First-principles data

- Zr-Fe-Ru compound ZrFeRu$_{4}$ (F$\bar{4}$3m, #216), lattice parameters set to ZrFeCo$_{4}$ values: DFT-r2SCAN electronic density of states near the Fermi level (within about 0.2 eV) 0.782 states/eV per atom, spin polarization P close to the Fermi level -17.60 %, maximum site-projected spin moment 3.163 μB
- Nb$_{2}$AlC MAX phase (P6$_{3}$/mmc, #194): DFT-PBEsol volumetric mass density 6.527 g/cc, mean nearest-neighbor separation 2.340 Å, lattice parameter a 3.089 Å, cell parameter along the c axis 13.84 Å, average nearest-neighbor distance at the 3-coordinate Nb site 2.168 Å [measured: density = 6.34 g/cm³ (polycrystal), a = 3.107, c = 13.888 Å (X-ray diffraction)]
- SrSbVO5 (P-1), -2% biaxial strain in the (100) plane: DFT-PBEsol calculated smallest direct gap 2.149 eV
- Sc-Mn-Al compound ScMn$_{2}$Al$_{5}$ (I4/mmm, #139), (001) biaxial strain, ε = +1.6%: PBEsol+SOC calculated bandgap energy 0.00 eV
- SnZn4O5 (Immm): MACE-MPA-0 (machine-learned potential) formation energy per atom -1.24 eV per atom
- LaCu2AsP (Cmmm): DFT-r2SCAN formation energy per atom -0.80 eV per atom
- Ca$_{2}$SiTe$_{4}$ (Imma, #74), ordered Imma structure with 62% unlike-atom pairs: DFT-HSE06 (remark: doubtful: it includes the strain energy of another functional's geometry) ΔE relative to the Cmmm configuration 237.3 meV atom⁻¹
- Sr2Au2AsSb (P3m1), on the lattice of Ca2Au2AsSb: DFT-HSE06 electronic density of states near the Fermi level (within about 0.2 eV) 0.019 states/eV per atom
- Ag$_{2}$SiTe$_{3}$ (Imm2, #44), +0.75% [100] uniaxial strain: DFT-r2SCAN lattice parameter a 4.399 Å, unit cell dimension b 13.08 Å, cell parameter along the c axis 6.368 Å, volumetric mass density 5.681 g/cc, mean nearest-neighbor separation 2.612 Å, shortest Te–neighbor distance in the first coordination shell 2.497 Å
- W3Si4 (I4/mmm): PET-OMAD-S (machine-learned potential) volume per atom 13.7 A^3/atom
- C5FeO5 (C2/c), at 8 GPa: r²SCAN+D3(BJ) calculated smallest direct gap 3.662 eV
- Gd2S3-type yttrium sesquioxide (Pnma, #62): DFT-HSE06 maximum distance from O to its first-shell neighbors 2.687 Å